crystal	symmetry	lab value	functional	remark	formation energy [eV per atom]
beta-FeSO4	-	FeSO4 (phase not stated): formation enthalpy = -1.604 eV/atom (298 K)	HSEsol	-	-1.63
NaAlGe	#129	-	SCAN	-	-0.25
CsInTe2	C2/c	-	vdW-DF3-opt2	-	-0.72
CsDyZnTe3	#63	-	optB86b-vdW	-	-1.12
SrSeO4	#14	formation enthalpy = -1143 kJ/mol (298 K)	r2SCAN+rVV10	-	-1.91
NiSO4	#63	formation enthalpy = -873.2 kJ/mol (orthorhombic, 298 K)	revPBE+D3	D3 may have made this false	-1.04
B1 CaS	-	formation enthalpy = -482 kJ/mol (cubic)	OFR2	-	-2.29
NaTl-type LiAl	-	formation enthalpy = -13 kcal/mol (298 K)	revPBE+D3	-	-0.21
CsSnI3	#62	-	PBE	it relaxed far from the starting structure	-0.97
cubic Laves phase HfMo2	-	formation enthalpy = -19.2 kJ/mol (powder, high-temperature direct synthesis calorimetry)	PBE+D3	-	-0.14
B1 SrTe	-	-	LAK	-	-1.90
Cs2AgSbCl6 double perovskite	Fm-3m	-	BEEF-vdW	-	-1.46